Computed values

rhombohedral B$_{2}$CrO$_{6}$Y (space group No. 148) (temperature: 300) was studied in HSE06 hybrid DFT, where its τ$_{4ph}$⁻¹/τ$_{tot}$⁻¹ for heat-carrying phonons at T = 300 K (HSE06, Boltzmann equation) equals 3.8 % and its thermal-conductivity-weighted median phonon mean free path at 300 K from HSE06 BTE calculations equals 62.4 nm.
tetragonal O$_{2}$Sc$_{2}$Sr(105) (space group No. 139) was studied in DFT (PBEsol) (remark: perhaps lowered by a distortion), where its surface energy per unit area equals 0.68 J m⁻².
Within r2SCAN meta-GGA, tetragonal Bi$_{2}$KO$_{6}$Sr (space group No. 121) is found to have a B$_{0}$ of 118 GPa.
Within HSE06+D3, K2Na3SiP3 (space group Pnma) is found to have a mean atomic volume of 23.5 Å³/atom. Experimentally, it has a volume of 25.05 Å³/atom (diffraction).